Formula & Symmetry & Case & Functional & Result & expt. \\
\hline
Ga5As3Te3 & Cm & - & GGA-PBE & crystallographic density D$_{x}$ 5.28 g/cm³; energy above the lowest-energy combination of other phases 18 meV atom⁻¹; cohesion energy 2.98 eV per atom & - \\
TaI$_{3}$Br & Pm & - & r2SCAN+rVV10 & theoretical band gap E$_{g}$ 1.0 eV & - \\
CaY2Co2Ni7 & R-3m & - & r2SCAN meta-GGA & maximum atomic magnetic moment μ$_{max}$ 1.94 Bohr magnetons; magnetization 0.36 T; modulus of the electron spin polarization P(E$_{F}$) 55 %; lowest energy among non-FM spin configurations, referenced to FM 11.5 meV per magnetic atom & - \\
AuVF7 & Cm & - & r2SCAN+U & volume per atom 15 A^3/atom & - \\
BaSrMo2O8 & I-4 & - & HSE06 hybrid DFT & volume per atom 16 A^3/atom & - \\
Ti$_{2}$K$_{2}$Sb$_{2}$O & I4/mmm & - & r2SCAN meta-GGA & crystallographic density D$_{x}$ 4.27 g/cm³; cohesion energy 3.95 eV per atom; N(E$_{F}$) 0.06 per eV per atom & - \\
In$_{3}$Tl$_{5}$Se$_{8}$ & P$\bar{4}$2m & - & r2SCAN+rVV10 & volume per atom 28 A^3/atom & - \\
Ba4Mo13O14N7 & P4/mmm & no spin & r2SCAN meta-GGA & formation energy per atom -1.7 eV per atom & - \\
α-AlLiO$_{2}$ & R$\bar{3}$m & - & G₀W₀@r2SCAN & theoretical smallest vertical QP gap minus fundamental QP gap (G₀W₀ without e–h interaction) 0.11 eV & - \\
c-ZrO$_{2}$ & - & - & r2SCAN meta-GGA & volume per atom 11 A^3/atom & volume 11.34 Å³/atom (diffraction) \\
AlGa$_{2}$Co$_{3}$ & P4/mmm & - & r2SCAN meta-GGA & maximum atomic magnetic moment μ$_{max}$ 0.77 Bohr magnetons; magnetization 0.00 T; modulus of the electron spin polarization P(E$_{F}$) 0.0 %; lowest energy among non-FM spin configurations, referenced to FM -30 meV per magnetic atom & - \\
Al$_{2}$NiY$_{6}$ & Cm & - & r2SCAN meta-GGA & volume per atom 27 A^3/atom & - \\
SrTa2O6 & C2/c & no spin & GGA-PBE & formation energy per atom -3.0 eV per atom & - \\
Ta$_{4}$GeAs$_{3}$ & P$\bar{6}$m2 & - & r2SCAN meta-GGA & formation energy per atom -0.5 eV per atom & - \\
Pd$_{2}$K$_{3}$F$_{12}$ & P$\bar{4}$m2 & - & r2SCAN meta-GGA & formation energy per atom -2.1 eV per atom & - \\
AuRbBr$_{3}$Cl & P$\bar{1}$ & - & HSE06 hybrid DFT & theoretical band gap E$_{g}$ 2.5 eV & - \\
Bi4IrI3 & C2/m & - & HSE06 hybrid DFT & theoretical minimum direct band gap 0.52 eV & - \\
LuTaO4 & P21 & - & r2SCAN meta-GGA & volume per atom 12 A^3/atom & LuTaO4 (P2/c): volume 11.92 Å³/atom (diffraction) \\
RbCu2TaSe4 & Ama2 & - & r2SCAN+rVV10 & volume per atom 26 A^3/atom & volume 26.66 Å³/atom (diffraction) \\
CoZr$_{2}$H$_{5}$ & I4cm & - & GGA-PBE & theoretical band gap E$_{g}$ 0.0 eV & - \\
LuMn6GaSn5 & P-6m2 & - & r2SCAN meta-GGA & maximum atomic magnetic moment μ$_{max}$ 3.64 Bohr magnetons; magnetization 0.00 T; modulus of the electron spin polarization P(E$_{F}$) 0.0 %; lowest energy among non-FM spin configurations, referenced to FM -28 meV per magnetic atom & - \\
SbSiTe3 & R-3 & - & r2SCAN+rVV10 & formation energy per atom -0.1 eV per atom & - \\
Tl$_{4}$CsF$_{5}$ & P2$_{1}$/m & - & r2SCAN, of the electrons alone & index of refraction (n) 1.825; Δn 0.088 & - \\
Li3NiMn2O6 & C2 & - & r2SCAN+U & theoretical band gap E$_{g}$ 1.3 eV & - \\
Er2CuGa6 & Fm-3m & - & GGA-PBE & formation energy per atom -0.4 eV per atom & - \\
Tl2ThCl6 & I4/mmm & - & r2SCAN+rVV10 & total magnetic moment per atom 0.0 μ_B/atom & - \\
BaCu2GeS4 & I222 & - & HSE06 hybrid DFT & theoretical band gap E$_{g}$ 1.6 eV & BaCu2GeS4 (trigonal): band gap 2.47 eV \\
WSrO$_{4}$ & I4$_{1}$/amd & - & r2SCAN meta-GGA & theoretical minimum direct band gap 5.06 eV & - \\
AlGaCs$_{2}$H$_{4}$ & Pmma & - & G0W0 with the Wannier-Mott model (from r2SCAN) & G0W0-BSE energy of the first direct exciton 1.71 eV & - \\
RuTlKF$_{6}$ & I$\bar{4}$m2 & - & r2SCAN meta-GGA & maximum atomic magnetic moment μ$_{max}$ 1.15 Bohr magnetons; magnetization 0.00 T & - \\
Re$_{2}$Hg$_{3}$O$_{8}$ & C2/m & non-spin-polarized & r2SCAN+rVV10 & formation energy per atom -1.3 eV per atom & - \\
K2PtCl6-type RhCs$_{2}$Cl$_{6}$ & - & - & r2SCAN+rVV10 & volume per atom 29 A^3/atom & - \\